Simulation summary

According to GGA-PBE, DyNiB4 in Cmmm has a bulk elastic modulus of 200 GPa.
At the r²SCAN level, LiLuOF2 in P4/nmm shows a magnetic moment of 0.00 μ_B/atom.
At the r²SCAN level, Cs2CuO2 in Immm shows a density ρ of 4.58 g/cm^3, an energy relative to competing phases of 44 meV/atom and an E_coh of 3.31 eV atom⁻¹.
As measured, Y2C3 (I-43d) has a density of 5.09 g/cm³ (Pu2C3 type, X-ray density; prepared at 70 kbar, 1300 C, X-ray diffraction). At the r²SCAN level, Pu2C3-type diyttrium tricarbide shows a density ρ of 5.07 g/cm^3, an energy relative to competing phases of 68 meV/atom, an E_coh of 6.61 eV atom⁻¹ and a total DOS at the Fermi energy of 0.24 per eV per atom.
At the HSE level, K6AgO2Cl in P4/mmm shows a cell volume per atom of 29.0 A^3/atom.
According to r²SCAN, Cu6GaGe in Pmm2 has a magnetic moment of 0.00 μ_B/atom.
At the r²SCAN level, (CH4O)(Cl2) in P2_1 shows a density ρ of 1.36 g/cm^3, an energy relative to competing phases of 333 meV/atom and an E_coh of 3.19 eV atom⁻¹.
According to HSE, K4CaAs2 in P-4m2 has a calculated min. direct gap of 1.29 eV.
At the r²SCAN level, Cs6I5 in C2/m shows a highest magnetic moment on any atom of 0.02 Bohr magnetons.
At the GGA-PBE level, KCr5S8 in C2/m shows a formation enthalpy of -0.83 eV atom⁻¹.
At the GGA-PBE level, ullmannite-type PdSbS shows a density ρ of 7.01 g/cm^3, an energy relative to competing phases of -35 meV/atom, an E_coh of 3.55 eV atom⁻¹ and a total DOS at the Fermi energy of 0.42 per eV per atom.
At the r2SCAN with spin-orbit coupling, self-consistent level, W2FeB2 in P4/mbm shows a MCA constant K from self-consistent r2SCAN calculations of 1.20 MJ/m³ and a MCA energy per magnetic atom calculated self-consistently with r²SCAN of 0.394 meV.
At the r2SCAN+U level, Cr2O5 in C2/c shows a density ρ of 4.56 g/cm^3 and a total DOS at the Fermi energy of 0.311 per eV per atom.
At the r²SCAN level, zirconium sulfocarbide (Zr2CS) in R-3m shows a modulus of rigidity (G) of 101 GPa and an elastic modulus of 251 GPa.
At the G0W0 from r2SCAN level, alpha-diboron trioxide in P3_121 shows a calculated minimum direct gap minus fundamental gap from G0W0, excluding exciton binding of 0.26 eV.
According to HSE, BaBiO2Br in P4/mmm has a calculated bandgap energy of 2.02 eV.
According to r²SCAN, Sc2CO in R-3m has a modulus of rigidity (G) of 128.1 GPa and an elastic modulus of 308 GPa.
According to r²SCAN, TlCdI2Cl in Amm2 has a density ρ of 5.54 g/cm^3, an energy relative to competing phases of 48 meV/atom and an E_coh of 2.29 eV atom⁻¹.
According to r2SCAN+U, with Eu²⁺ and U = 5 eV, EuGaF5 in P21 has a position of the lowest unoccupied 4f level (r2SCAN+U) of 15.0 eV and a r2SCAN+U energy of the highest occupied 4f state of 4.0 eV.
According to r2SCANh, Li4Ba3Ti2N6 in Pnnm has a formation enthalpy of -1.00 eV atom⁻¹.
According to r²SCAN, RbLa2I5 in I4/mcm has an ε∞ (r2SCAN) of 10.38.
Experiment gives Rh2P (Fm-3m) a density of 9.13 g/cm³ (cubic). According to GGA-PBE, dirhodium phosphide (Rh2P) in Fm-3m has a density ρ of 9.23 g/cm^3, an energy relative to competing phases of -190 meV/atom, an E_coh of 5.75 eV atom⁻¹ and a total DOS at the Fermi energy of 0.33 per eV per atom.
According to r2SCAN+rVV10, CsK2Au3As2 in R-3m has a bulk elastic modulus of 28 GPa.
At the r2SCAN+U level, Ca4Mn3SnO12 in P21/m shows a formation enthalpy of -2.53 eV atom⁻¹.
At the GGA-PBE level, TaNbBN in Cmcm shows a density ρ of 11.19 g/cm^3, an E_coh of 7.60 eV atom⁻¹ and a total DOS at the Fermi energy of 0.28 per eV per atom.
At the r2SCAN+U level, dirubidium manganese tetrachloride (Rb2MnCl4) in I4/mmm shows a magnetic moment of 0.00 μ_B/atom.
At the HSE06 with spin-orbit coupling level, Li3ZnInSi2 in Pmm2 shows an Eg,dir − Eg (HSE06+SOC) of 0.30 eV and a HSE06 band gap reduction due to spin-orbit coupling of 0.01 eV.
At the GGA-PBE level, TbPd5In4 in C2/m shows a formation enthalpy of -0.61 eV atom⁻¹.
At the r2SCAN+rVV10 level, Ra2TiTcO6 in Amm2 shows a formation enthalpy of -2.88 eV atom⁻¹.
Experiment gives CaBi2 (Cmcm) a volume of 30.82 Å³/atom (diffraction). According to r²SCAN, CaBi2 in Cmmm has a cell volume per atom of 31.3 A^3/atom.
At the spin-polarised G0W0 from HSE06 level, Mn2TiRuO6 in P1 (start: HSE06) shows an energy of the lowest unoccupied d state relative to the CBM (G0W0 on HSE06) of 0.00 eV.
At the HSE06 with spin-orbit coupling level, Ruddlesden-Popper Ba2PbO4 in I4/mmm shows an Eg,dir − Eg (HSE06+SOC) of 0.73 eV and a HSE06 band gap reduction due to spin-orbit coupling of 0.02 eV.